Ag4CuIn (P4/mmm), neutral Ag vacancy (12-fold site), 24-atom cell
functional: HSE06 hybrid DFT
electronic DOS in a window of about ±0.4 eV centered on the Fermi energy: 0.267 states/eV per atom

BeZnSiGeAs4 (I-4)
functional: DFT (PBEsol)
elastic stiffness constant C33: 120.5 GPa
elastic stiffness constant C44: 60.40 GPa
frequency of the highest optical mode at Γ in the computed cell: 510.6 cm-1
alloy formation enthalpy from the I-4 parent compounds BeZnGe2As4 and BeZnSi2As4: 2.906 meV/atom
Poisson's ratio νH in the Hill approximation: 0.237
longitudinal sound velocity vl (polycrystalline): 5.379 km/s

HfPd6Ag (P4/mmm), Li_Pd center (next to 4 Ag and 8 Pd), 1 in 24
functional: HSE06 hybrid DFT
electronic DOS in a window of about ±0.4 eV centered on the Fermi energy: 0.446 states/eV per atom

Sb2CrS6 (C2/m)
functional: DFT-LDA
electronic DOS in a window of about ±0.2 eV centered on the Fermi energy: 0.336 states/eV per atom
spin polarization near EF: -32.84 %
max. atomic spin moment ms: 2.478 Bohr magnetons

LaYO2 (R-3m), (10-10) surface, 11.0 Å film
functional: r2SCAN meta-GGA
⟨dNN⟩: 2.208 Å
extent of the slab's atomic coordinates along the surface normal: 9.991 Å
minimum distance between any two atoms: 2.033 Å

zinc-blende indium arsenide, Sb_In center, 1 in 16
functional: r2SCAN meta-GGA
unit cell dimension a: 6.143 Å
average distance from the dopant site to its 4 nearest neighbors: 2.784 Å
ΔV_atom/V_atom: 1.774 %

WSnS3Te (Imm2), (110) slab, 10.5 Å film
functional: MVS
work function: 5.16 eV

Fe4AlSi3 (P4/mmm), Sn_Al center, 1 in 4
functional: HSE06 hybrid DFT
remark: doubtful: it includes the strain energy of another functional's geometry
energy of substitution: 3.08 eV

Cs3PdH5 (P4/mbm), Vac_H⁰ center (1-fold site), 36-atom cell, from the pure elements
functional: DFT (PBEsol)
defect formation energy: 1.25 eV

InSb2S4F, Mg_Sb center (5-fold site) in a sheet, 1 in 8
functional: EV93
net spin magnetisation per cell: 1 Bohr magnetons
max. atomic spin moment ms: 0.153 Bohr magnetons

BaNb7O9 (P4/mmm), C_O center (site 3 of 4), 5.56% C
functional: r2SCAN meta-GGA
electronic DOS in a window of about ±0.4 eV centered on the Fermi energy: 0.225 states/eV per atom

In3GaP4 (I-42m)
functional: SOGGA11-X
theoretical largest energy gap near the Fermi level: 3.280 eV
theoretical E_gap (HOMO-LUMO): 3.280 eV
lab value: In0.75Ga0.25P (P63mc): band gap = 1.6 eV (nanostructure, 10 K, photoluminescence assigned to band-to-band emission)

tin monoxide (P212121), (010) slab, 10.9 Å film
functional: HSE06 hybrid DFT
theoretical lowest direct bandgap: 1.907 eV
lab value: bulk SnO (P4/nmm): smallest direct gap = 2.5 eV

AgBi2SbTe4 (I4/mmm)
functional: r2SCAN meta-GGA
volume: 31.3 A^3/atom

CuInCr4S8 (F-43m), As substituting for S (next to 3 Cr and 1 In), 1 in 16
functional: DFT (PBEsol)
energy of substitution: 1.67 eV

AgCuGa4 (P4/mmm), (101) slab, 10.2 Å film
functional: r2SCAN meta-GGA
theoretical E_gap: 0.00 eV

LaBiO2Te (I4mm), Ge_Bi center, 1 in 5
functional: r2SCAN+rVV10
energy of substitution: 1.16 eV

LaScNi2Ga2 (P-3m1), Vac_Sc⁰ center, 24-atom cell, from the pure elements
functional: DFT (PBEsol)
defect formation energy: 2.76 eV

Ga4AsSb3 (Cm), Vac_As⁰ center (site 1 of 2), 32-atom cell, from the pure elements
functional: PET-MAD-S 1.6+D3(BJ) (machine-learned potential)
defect formation energy: 3.54 eV

chalcopyrite copper aluminum ditelluride, Cr_Cu center, 1 in 8
functional: DFT (PBEsol)
net spin magnetisation per cell: 4.999 Bohr magnetons
max. atomic spin moment ms: 3.883 Bohr magnetons

ScPtCu (I4mm), (110) slab, 9.5 Å film
functional: BEEF-vdW
work function: 4.07 eV

Hf2MnRh (P4/mmm), Rh_Mn⁰ center, 32-atom cell
functional: HSE06 hybrid DFT
electronic DOS in a window of about ±0.4 eV centered on the Fermi energy: 0.290 states/eV per atom

BaPt2Zn4 (P42/mnm), (100) slab, 11.8 Å film
functional: r2SCAN meta-GGA
electronic DOS in a window of about ±0.2 eV centered on the Fermi energy: 0.334 states/eV per atom

NbO-type molybdenum mononitride
functional: r2SCAN+rVV10
electronic DOS in a window of about ±0.4 eV centered on the Fermi energy: 0.348 states/eV per atom

YAgTe2O8 (I-4), vanadium-on-Te substitution (site 1 of 2), 1 in 8
functional: DFT (PBEsol)
theoretical largest energy gap near the Fermi level: 0.624 eV
theoretical E_gap (HOMO-LUMO): 0.000 eV

Be2Si2As3P (Pm)
functional: SevenNet-0 (machine-learned potential)
volume: 18.6 A^3/atom

Ag2PdSnF8 (P-1), (110) surface, 11.2 Å film
functional: r2SCAN meta-GGA
conduction band minimum below the vacuum level: 5.53 eV

CaPtP (P-6m2)
functional: HSE06 hybrid DFT
electronic DOS in a window of about ±0.4 eV centered on the Fermi energy: 0.314 states/eV per atom

Li2MgZnN2 (R3m), (11-20) slab, 5.2 Å film
functional: SCAN+rVV10
theoretical lowest direct bandgap: 1.047 eV

MnPt5P (P4/mmm)
functional: r2SCAN meta-GGA
electronic DOS in a window of about ±0.4 eV centered on the Fermi energy: 0.428 states/eV per atom
spin polarization near EF: 22.83 %
max. atomic spin moment ms: 4.281 Bohr magnetons
μ_orb of the most magnetic element: 0.021 Bohr magnetons
lab value: ordered moment = 3.051 μB (for Mn, 9 K, powder neutron diffraction)

copper(II) orthovanadate (P21/c), P_O center (site 2 of 4), 1 in 16
functional: r2SCAN meta-GGA
remark: not the ground state
net spin magnetisation per cell: 3 Bohr magnetons
max. atomic spin moment ms: 0.547 Bohr magnetons

RbCuFCl2 (I4/mcm), (100) surface, 10.9 Å film
functional: PET-MAD-S 1.6 (machine-learned potential)
specific surface energy: 0.25 J/m²